Calculated properties

Sn2ZrSiO6 in Amm2, on the lattice of Ge2ZrSiO6; r2SCAN meta-GGA; harmonic mean of the directional hole effective masses: 0.464 m0
Zr2PbBaO6 in No. 25, +1.6% uniaxial deformation along [001], cell otherwise fixed; LAK; effective mass of electrons: 0.72 m0
Mg2Hf in No. 227; MACE-MPA-0 (machine-learned potential); lowest zone-centre optic mode frequency (negative when imaginary): 64.83 cm-1
Ti3SiO8 in No. 12, (001) plane strained biaxially by -0.8%; GFN1-xTB (tight binding); harmonic mean of the directional hole effective masses: 1.010 m0; energy difference ΔE with respect to the unstrained lattice: 1.214 meV/atom; average in-plane stress (tensile positive): -2.731 GPa
AlFeBi2O6 in No. 146, -0.5% [0001] uniaxial strain; MACE-MPA-0 (machine-learned potential) (remark: not the ground state); energy difference ΔE with respect to the unstrained lattice: 0.150 meV/atom; applied uniaxial stress (σ > 0 for tension): -0.784 GPa
ordered Si0.5Ge2.5N4 in No. 6, +1.5% [001] uniaxial strain; PET-OMat-S (machine-learned potential); lowest zone-centre optic mode frequency (negative when imaginary): 114.6 cm-1
SnPdCuAg in No. 6, (100) plane strained biaxially by +2.4%; r2SCAN meta-GGA; calculated band gap: 0.0 eV
ordered Sn0.5Ge0.5Se in No. 36; rev-vdW-DF2; mass density: 5.644 g/cm³; mean nearest-neighbour (NN) spacing: 2.703 Å; lattice constant a: 5.861 Å; cell parameter along the b axis: 5.898 Å; c lattice constant: 11.89 Å; average distance from the Se site to its first coordination shell: 2.725 Å
Al5CuW2 in No. 123, +0.8% [100] uniaxial strain; r2SCAN meta-GGA; volume per atom: 14 A^3/atom
WSSe, atomically thin sheet, biaxial strain ε_∥ = +1.2%; DFT (PBEsol); lowest zone-centre optic mode frequency (negative when imaginary): 200.8 cm-1
NiCo in No. 194; DFT-LDA (remark: doubtful: it includes the strain energy of another functional's geometry); enthalpy of formation: 0.0 eV atom⁻¹
AuKBrI in No. 160, under an applied pressure of 1.5 GPa; GLLB-SC; effective mass of electrons: 0.05 m0
ordered Cd0.5Zn0.5S in No. 156; DFT (PBEsol); lowest zone-centre optic mode frequency (negative when imaginary): 51.31 cm-1; mean electronic dielectric constant ε_∞: 6.180; mean long-wavelength refractive index: 2.486
ordered Hf0.5Zr0.5S1.5Se0.5, atomically thin sheet; DFT (PBEsol); enthalpy of formation: -1.6 eV atom⁻¹
LiNbF6 (lithium hexafluoroniobate) in No. 148; PBE0@PBE; calculated band gap: 8.9 eV
VB (vanadium monoboride) in No. 225; DFT-LDA; volume per atom: 9 A^3/atom; vs experiment: VB (Cmcm): volume = 9.43 Å³/atom (diffraction)